First-principles data

Fe3CoNi2 (P4/mmm) by rVV10 -> magnetization M 1.66 μB per atom
MgFePt2 intermetallic (P4/mmm, #123), +0.5% biaxial strain parallel to (001) by r2SCAN+SOC -> magnetization M 0.94 μB per atom
AlB2-type CrB2 (P6/mmm, #191), under +2.25% shear between [1-100] and [11-20] by DFT-PBEsol -> magnetization M 0.19 μB per atom
Ni2PtMn (P4/mmm) by DFT-PBEsol -> magnetization M 1.15 μB per atom
copper silver nickel oxide (CuAg2Ni3O6) (C2/m, #12) by DFT-PBEsol -> magnetization M 0.18 μB per atom
magnesium vanadium oxide (MgV2O5) (Cmcm, #63) by DFT (LDA) -> magnetization M 0.25 μB per atom
MoTeS4 (P2/m, #10), biaxially strained by +3% in the (100) plane, cell otherwise fixed by DFT (LDA) -> magnetization M 0.22 μB per atom
VInPF6 (P3) by DFT (LDA) -> magnetization M 0.33 μB per atom
FeCd2 intermetallic (Cmcm, #63), same cell size and shape as FeZn2 by rMS-RPBEl -> magnetization M 0.77 μB per atom
V3Fe5 (R32) by DFT (r2SCAN) (remark: doubtful) -> magnetization M 0.80 μB per atom
CuSeO3 (P-1, #2), pressure: 8 GPa by DFT (LDA) (remark: not the ground state) -> magnetization M 0.20 μB per atom [observed: CuSeO3 (Pnma) at ambient pressure: saturation moment per atom 0.14 μB (powder, magnetometry)]
manganese osmium silicide (Mn2OsSi) (Pmmm, #47), biaxially strained by +2.4% in the (100) plane, cell otherwise fixed by DFT-PBEsol (remark: doubtful) -> magnetization M 0.50 μB per atom
Ta6Mn4CoPd intermetallic (I4/mmm, #139) by DFT-PBEsol -> magnetization M 0.13 μB per atom
HfFeIrZn intermetallic (F-43m, #216), same cell size and shape as TiFeIrZn by DFT (LDA) -> magnetization M 0.10 μB per atom
TiRuNiAl (F-43m), on the lattice of HfRuNiAl by DFT-PBEsol -> magnetization M 0.00 μB per atom
HfZrMn4 intermetallic (F-43m, #216), under uniaxial strain of +1% in the [110] direction, other dimensions fixed by DFT-PBEsol -> magnetization M 0.46 μB per atom